DFT results

r2SCAN+rVV10 run on bcc elemental tantalum finished: cell volume per atom = 17.9 Å^3/atom; vs observed: volume = 18.06 Å³/atom (diffraction)
LAK run on C15 Ir2La finished: cell volume per atom = 19.8 Å^3/atom; vs observed: volume = 18.92 Å³/atom (diffraction)
PBE+D3 run on C15 YFe2 in Fd-3m finished: cell volume per atom = 15.3 Å^3/atom
DFT-PBEsol run on LiI (lithium iodide) in No. 225 finished: cell volume per atom = 25.7 Å^3/atom; vs observed: volume = 27.00 Å³/atom (diffraction)
PBE+U run on α-manganous sulfate finished: cell volume per atom = 12.8 Å^3/atom; vs observed: volume = 12.09 Å³/atom (diffraction)
rev-vdW-DF2 run on HgSO4 (mercury(II) sulfate) in No. 31 finished: cell volume per atom = 13.0 Å^3/atom; vs observed: volume = 12.59 Å³/atom (diffraction)
vdW-DF2 run on NiSbTi in No. 216 finished: cell volume per atom = 19.0 Å^3/atom; vs observed: volume = 16.92 Å³/atom (diffraction)
revTPSS run on jeppeite (potassium hexatitanate) in No. 12 finished: cell volume per atom = 12.8 Å^3/atom; vs observed: volume = 12.73 Å³/atom (diffraction)
r2SCANh run on Cs3As (tricesium arsenide) in No. 185 finished: cell volume per atom = 47.8 Å^3/atom; vs observed: volume = 46.77 Å³/atom (293 K, diffraction)
HSE06+D3 run on Bi2CaMg2 in No. 164 finished: cell volume per atom = 28.1 Å^3/atom; vs observed: volume = 29.57 Å³/atom (173 K, diffraction)
PET-MAD (a learned potential that was trained on r2SCAN), at its own relaxed structure and not DFT's run on Hg2SO4 (dimercury sulfate) in No. 13 finished: cell volume per atom = 17.0 Å^3/atom; vs observed: volume = 16.59 Å³/atom (295 K, diffraction)
rVV10 run on L10 HgPt finished: cell volume per atom = 18.7 Å^3/atom; vs observed: volume = 16.88 Å³/atom (diffraction)
DFT-PBEsol run on OS6Sn2Sr2Zn in No. 113 finished: cell volume per atom = 24.2 Å^3/atom
optB88-vdW run on NaCl-type thorium nitride finished: cell volume per atom = 17.4 Å^3/atom; vs observed: volume = 17.07 Å³/atom (diffraction)
optB88-vdW run on BrCsI2Pb in No. 62 finished: cell volume per atom = 45.0 Å^3/atom; vs observed: BrCsI2Pb (P21/m): volume = 48.16 Å³/atom (295 K, diffraction)
revPBE run on hcp zirconium finished: cell volume per atom = 23.8 Å^3/atom; vs observed: volume = 23.28 Å³/atom (diffraction)